Simulation summary

SnSi2Ge3 (C222) was studied in HSE06@PBE, where its theoretical VBM–CBM gap equals 0.79 eV.

trigonal HgCd₃S₂Se₂ (P3m1) (+2% biaxial strain in the (0001) plane) was studied in HSE, where its theoretical minimum direct band gap equals 0.873 eV.

Cu3Sn4O12 (Im-3) was studied in r2SCAN+rVV10, where its net spin moment equals 0.05 μ_B/atom.

Within vdW-DF-C09, Heusler LuAu₂In is found to have an atomic volume of 19.9 Å3/atom. Experimentally, it has a volume of 19.84 Å³/atom (diffraction).

rhombohedral LaCr₂BO₆ (R32) was studied in PBE+U (remark: not the ground state), where its net spin moment equals 0.60 μ_B/atom.

γ-CuI (F4̄3m) was studied in PBEsol+D3(BJ) (remark: doubtful), where its isotropic shear modulus μ (Hill approximation) equals 16.24 GPa, its Hill Young's modulus E_H equals 45.37 GPa, its c11 equals 85.71 GPa, its c12 equals 67.43 GPa, its c44 equals 23.85 GPa and its polycrystalline Poisson's ratio ν (Hill average) equals 0.397. When CuI (F-43m) is measured, the C11 is 45.1 GPa (sphalerite), the C12 is 30.7 GPa (sphalerite) and the C44 is 18.2 GPa (sphalerite).

Within GGA-PBEsol, monoclinic Rb₂Au₂I₅Cl (Cm) (-3% biaxial strain in the (100) plane) is found to have a total energy per atom referenced to zero strain of 10.52 meV/atom and a direction-averaged in-plane stress σ_ip (positive for tension) of -1.610 GPa.

hexagonal MoReSe₄ (P6̄m2) was studied in GGA-PBEsol (remark: doubtful: it includes the strain energy of another functional's geometry), where its formation energy equals -0.36 eV/atom.

hexagonal Ge₃Si₃P₈ (P6̄) was studied in GGA-PBEsol, where its atomic volume equals 22.1 Å3/atom.

orthorhombic Pb₂SbVO₆ (Amm2) (+2.25% biaxial strain in the (100) plane, other dimensions held) was studied in PET-MAD-S 1.6 (machine-learned potential), where its total energy per atom referenced to zero strain equals 3.962 meV/atom and its direction-averaged in-plane stress σ_ip (positive for tension) equals 1.558 GPa.

Within DFT-LDA, epsilon-AuSn₂ (+0.75% biaxial strain in the (001) plane) is found to have a theoretical VBM–CBM gap of 0.00 eV. In experiments on unstrained AuSn2 (Pbca), the band gap is 0 eV (a metal, no gap).

cubic ReO₃ (+1.5% biaxial strain in the (110) plane) was studied in TPSS, where its atomic volume equals 13.9 Å3/atom. Experiment gives unstrained ReO3 (Pm-3m) a volume of 13.02 Å³/atom (diffraction).